{"compound": "rhombohedral In6MoO12", "space_group": "#148", "method": "HSE06@PBE", "calculated VBM–CBM gap [eV]": 3.67}
{"compound": "Hf2ZrTi3N6", "space_group": "Cm", "system": "+1% biaxial strain in the (001) plane", "method": "MACE-MPA-0 (machine-learned potential)", "mean atomic volume [Å3/atom]": 11.0}
{"compound": "rock-salt HgTe", "space_group": "#225", "expt.": "HgTe (F-43m): volume = 33.70 Å³/atom (diffraction)", "method": "DFT-PBEsol", "mean atomic volume [Å3/atom]": 27.1}
{"compound": "tetragonal La3Ti2N3O4", "space_group": "#119", "system": "external pressure of 8 GPa", "method": "DFT-PBE", "calculated smallest direct gap [eV]": 0.982}